Q: What does HSE06 hybrid DFT give for Cu2PbO2 (C2/c) (-2.25% biaxial strain in the (010) plane)?
A: The calculated band gap is 1.60 eV.
In the lab, unstrained Cu2PbO2 (C2/c) shows a band gap of 1.7 eV (powder, optical measurement).

Q: What does WC give for CaCd$_2$P$_2$ (No. 164) (-0.8% uniaxial strain along [11-20])?
A: The calculated band gap is 0.82 eV.
When unstrained CaCd2P2 (P-3m1) is measured, the band gap is 1.58 eV (powder, photoluminescence).

Task: estimate the HSE06@PBE result for ZrSiO4 (P21).
Answer: calculated band gap 6.45 eV
Experimentally, ZrSiO4 (amorphous) has a band gap of 6.0 eV.

Task: estimate the HSE06@PBE result for K2SbNbO6 (Fm-3m).
Answer: calculated band gap 3.88 eV

Q: What does rev-vdW-DF2 give for PbZrS3 (R3m)?
A: The calculated band gap is 0.00 eV.

Q: What does DFT-LDA give for Cu$_2$SiO$_4$ (No. 121)?
A: The calculated band gap is 0.00 eV.

Task: estimate the HSE06@PBE result for a two-dimensional (2D) nanosheet of InI.
Answer: calculated band gap 2.81 eV

Q: What does PBE0 give for InAlSbAs (P3m1)?
A: The calculated band gap is 0.84 eV.